Computed values

## Sb2S3 (C2/m), -1.5% biaxial strain in the (001) plane
PBE0@PBE results
theoretical energy band gap: 2.0 eV
measured: unstrained Sb2S3 (Pnma): band gap = 1.7 eV (0 K)

## HfVPtSe6 (P3m1, trigonal), (11-20) biaxial strain, ε = -2%
PBE+D3(BJ) results
theoretical energy band gap: 0.0 eV

## sodium iodide (P63/mmc, hexagonal)
HSE06@PBE results
theoretical energy band gap: 4.5 eV
measured: NaI (phase not stated): band gap = 5.9 eV (Tl-activated phosphor host)

## BaSrHf2O6 (Fm-3m)
DFT-HSE06 results
theoretical energy band gap: 5.2 eV

## GaB5As6 (Pmm2, orthorhombic), ε_[001] = -2%, uniaxial
DFT-r2SCAN results
theoretical energy band gap: 0.5 eV

## LiGaNCl (R3m, rhombohedral), with the lattice vectors of LiInNCl
DFT-r2SCAN results
theoretical energy band gap: 1.0 eV

## ordered Sn0.25Si0.25Ge0.5 (P-4m2, tetragonal), (001) biaxial strain, ε = +2%
DFT (LDA) results
theoretical energy band gap: 0.0 eV

## Cs2AgBiBr6 (Fm-3m)
DFT-PBEsol results
theoretical energy band gap: 1.1 eV
measured: band gap = 2.1 eV (double perovskite, indirect, approximate)

## HSnPO3, freestanding sheet, uniaxial strain of +2.25% in the sheet plane, transverse to the shortest primitive vector, no Poisson relaxation
DFT-PBEsol results
theoretical energy band gap: 4.1 eV

## GaAl2As3 (P3m1, trigonal), ε_[1-100] = +0.8%, uniaxial
GW (G0W0 from PBE) results
theoretical energy band gap: 1.8 eV

## gallium mononitride
DFT-HSE06 results
theoretical energy band gap: 2.8 eV
measured: band gap = 3.4 eV (wurtzite, optical)

## LuIn2GaO6 (R3, rhombohedral)
DFT-PBE results
remark: doubtful
theoretical energy band gap: 1.9 eV

## Ta2Nb3N5 (C2/m), at 2 GPa
AM05 results
theoretical energy band gap: 0.0 eV

## lead(II) titanate (Amm2, orthorhombic), (100) biaxial strain, ε = -2%
DFT-PBE results
theoretical energy band gap: 2.1 eV

## zinc silicon diphosphide (P4/mmm, tetragonal)
DFT-PBEsol results
theoretical energy band gap: 0.0 eV
measured: ZnSiP2 (chalcopyrite, I-42d): band gap = 2.1 eV (earlier experiments on single crystals)

## Ga2AlAs3 (R3)
PBE+D3(BJ) results
theoretical energy band gap: 0.7 eV